Simulation summary

We ran r2SCAN on ScAgZnAl [F-43m, #216] (+2% biaxial strain in the (001) plane) and found that its theoretical band gap is 0.0 eV.
We ran GW (G0W0 from HSE06) on AlNbO4 [F-43m, #216] and found that its theoretical band gap is 7.7 eV.
We ran PBE0 on ZrSiC2 [R3m, #160] and found that its theoretical smallest direct gap is 2.505 eV.
We ran PET-OMat-S (machine-learned potential) on δ′-NbN (+1% biaxial strain in the (11-20) plane) and found that its volume is 11 Å³ per atom. When unstrained NbN (P63/mmc) is measured, the volume is 10.55 Å³/atom (diffraction).